DFT results

Task: estimate the DFT-PBEsol result for CuAgO (space group Cmme).
Answer: maximum zone-centre vibrational frequency of the computational cell 681.6 cm-1

Q: What does revPBE+D3(BJ) give for C15 NaAu2?
A: The computed electronic band gap is 0.00 eV.

Q: What does PET-OMAD-S (machine-learned potential) give for trigonal ordered Hg0.5Zn0.5Se (space group No. 156) (remark: without LO-TO splitting)?
A: The highest optical phonon frequency at Γ is 207 cm-1.

Task: estimate the PET-OMat-S (machine-learned potential) result for rock-salt SnP (space group Fm-3m).
Answer: polycrystalline longitudinal elastic wave velocity vl 4.611 km s⁻¹, transverse sound velocity vt of the polycrystalline aggregate 2.689 km s⁻¹ and Debye temperature from elastic constants 317.3 K

Task: estimate the PET-OMAD-S (machine-learned potential) result for cubic CuIr3 (space group No. 221).
Answer: volume per atom 13.6 Å³ per atom

Q: What does PET-OMAD-S (machine-learned potential) give for cubic Rb2PbCl6 (rubidium hexachloroplumbate) (space group No. 225)?
A: The volume per atom is 29.5 Å³ per atom.
In experiments on it, the volume is 29.46 Å³/atom (diffraction).

Task: estimate the DFT-PBEsol result for zinc-blende boron arsenide (+1.5% equibiaxial strain in (001)).
Answer: computed electronic band gap 0.78 eV
In the lab, unstrained BAs (zincblende, F-43m) shows a band gap of 1.82 eV.

Task: estimate the PET-OMAD-S (machine-learned potential) result for tetragonal SrPbSe2 (space group No. 123).
Answer: volume per atom 29.1 Å³ per atom